{"compound": "Cu2CdSiS2Se2", "space_group": "C2", "method": "PBEsol", "volume per atom [Å³ per atom]": 20.2}
{"compound": "Sr3Ti2PbO9", "space_group": "P-3m1", "method": "r2SCAN+rVV10", "volume per atom [Å³ per atom]": 12.8}
{"compound": "LaNiO3", "space_group": "Imma", "method": "PBEsol", "volume per atom [Å³ per atom]": 10.9, "lab value": "LaNiO3 (R-3c): volume 11.25 Å³/atom (diffraction)"}
{"compound": "BaSr2PbSb2O", "space_group": "I4mm", "method": "PBEsol", "volume per atom [Å³ per atom]": 30.0}